Simulation summary

In-Bi compound In2Bi (space group P6/mmm, #191) by r2SCAN meta-GGA -> volume per atom 29 Å^3/atom
hafnium zirconium tantalum silicide HfZrTa2Si4 (space group Pm, #6) by DFT-LDA -> formation energy from the elements -0.7 eV atom⁻¹
Ga2PAs (space group F-43m, #216) by revPBE+D3 -> volume per atom 22 Å^3/atom
magnesium zinc cadmium telluride Mg3Zn2CdTe6 (space group P31m, #157) by DFT (PBEsol) (remark: without LO-TO splitting) -> highest optical phonon frequency at Γ 257 cm⁻¹
GeS, free-standing 2D crystal, +2.4% biaxial strain in its plane by r2SCAN meta-GGA -> ionization potential (IP) 5.4 eV
CaGe6N8 (space group Imm2, #44) by DFT (PBEsol) -> volume per atom 14 Å^3/atom
B1 BaS, on the lattice of BaSe by DFT (PBE) -> calculated direct gap E_g,dir 2.465 eV [measured: unstrained BaS (NaCl structure, Fm-3m): smallest direct gap = 3.94 eV (2 K, at X)]
tantalum niobium tungsten sulfide Ta2NbWS8 (space group P-1, #2) by DFT (PBE) (remark: doubtful: it relaxed to a cell whose proportions differ from the given one's by over 8%) -> density of states within about 0.4 eV of the Fermi energy 0.547 states/eV per atom
yttrium nickel boride YNi4B (space group P6/mmm, #191), +3.6% biaxial strain in the (10-10) plane by DFT (PBEsol) -> volume per atom 13 Å^3/atom
cadmium zinc telluride Cd3ZnTe4 (space group P3m1, #156) by rev-vdW-DF2 -> conduction-band effective mass 0.04 m_e
δ-WN by WC -> volume per atom 10 Å^3/atom [measured: volume = 10.23 Å³/atom (diffraction)]
Mg2SnGeO6 (space group R3) by DFT (PBE) -> D_calc 5.137 g/cm3, average nearest-neighbour interatomic distance 1.978 Å, cell length a 5.180 Å, length of lattice vector c 14.02 Å, mean radius of the first coordination shell around the magnesium site 2.101 Å
SnGe (space group F-43m) by DFT (PBEsol) (remark: doubtful) -> density of states within about 0.2 eV of the Fermi energy 0.043 states/eV per atom
indium vanadium oxide InVO4 (space group I4_1/a, #88), -1.5% uniaxial strain along [110] by MACE-MPA-0 (machine-learned potential) -> volume per atom 11 Å^3/atom [measured: unstrained InVO4 (Cmcm): volume = 13.53 Å³/atom (diffraction)]
CdPbSSe (space group R3m, #160), -0.8% biaxial strain in the (0001) plane by CHGNet 0.3.0 (machine-learned potential) -> ΔE vs. the undeformed cell 0.426 meV/atom, average in-plane normal stress (+ tensile, − compressive) -0.324 GPa
titanium tungsten vanadium nitride Ti3W2VN6 (space group Amm2, #38) by PET-OMat-S (machine-learned potential) -> volume per atom 10 Å^3/atom
hafnium tin selenide HfSn3Se8 (space group Cmmm, #65), at 1 GPa by DFT (PBE) -> density of states within about 0.4 eV of the Fermi energy 0.372 states/eV per atom
vanadium platinum selenide VPt3Se8 (space group P2/m, #10) by PBE+D3(BJ) -> volume per atom 20 Å^3/atom
TiMo (space group Cmmm), -2.4% uniaxial strain along [010], other dimensions held by DFT (PBE) (remark: without LO-TO splitting) -> highest optical phonon frequency at Γ 242 cm⁻¹
Pb3HfZrTiO9 (space group P3m1, #156) by DFT (PBE) -> calculated direct gap E_g,dir 2.846 eV
Li3TaO4 (space group Pmn21), -0.5% uniaxial strain along [001] by DFT (PBEsol) -> volume per atom 11 Å^3/atom [measured: unstrained Li3TaO4 (C2/c): volume = 9.43 Å³/atom (293 K, diffraction)]
hafnium tin oxide HfSnO4 (space group P2_1/c, #14) by DFT (PBEsol) -> formation energy from the elements -2.7 eV atom⁻¹
NiFe7B4 (space group Cmm2) by r2SCAN meta-GGA (remark: doubtful: it includes the strain energy of another functional's geometry) -> formation energy from the elements -0.2 eV atom⁻¹
Li4Cl3Br (space group R-3m) by rev-vdW-DF2 -> calculated direct gap E_g,dir 5.008 eV
Cd3Zn3S4Se2 (space group P3m1, #156), -2% biaxial strain in the (0001) plane by Stillinger-Weber (force field) -> ΔE vs. the undeformed cell 8.167 meV/atom, average in-plane normal stress (+ tensile, − compressive) -2.860 GPa
TiTaW2 (space group Cmm2) by PET-OMat-S (machine-learned potential) (remark: without LO-TO splitting) -> highest optical phonon frequency at Γ 203 cm⁻¹
SnGe3Te4 (space group C2/m, #12), +1.6% uniaxial strain along [001] by DFT (PBEsol) -> volume per atom 27 Å^3/atom
3C-SiC (space group F-43m) by r2SCAN meta-GGA (remark: doubtful: it includes the strain energy of another functional's geometry) -> energy relative to the P3m1 phase -0.79 meV/atom
Ge2ZrHfO6 (space group P4/mmm) by DFT (PBEsol) (remark: doubtful) -> conduction-band effective mass 0.27 m_e
Fe-Co-Ni-Au compound FeCo2Ni4Au (space group Pmm2, #25), +2% biaxial strain in the (100) plane, other dimensions held by DFT (PBE) -> calculated bandgap energy 0.0 eV
lithium strontium niobium oxide Li2SrNb2O7 (space group I4/mmm, #139), +2% biaxial strain in the (001) plane, other dimensions held by DFT (PBEsol) -> calculated direct gap E_g,dir 1.952 eV
CsCl-type CuZr, +3% biaxial strain in the (111) plane, other dimensions held by revPBE -> density of states within about 0.2 eV of the Fermi energy 1.218 states/eV per atom, average Fermi velocity 2.909 10⁵ m/s, spin polarization ratio near the Fermi energy -11.39 %, maximum atom-resolved spin moment 0.392 μB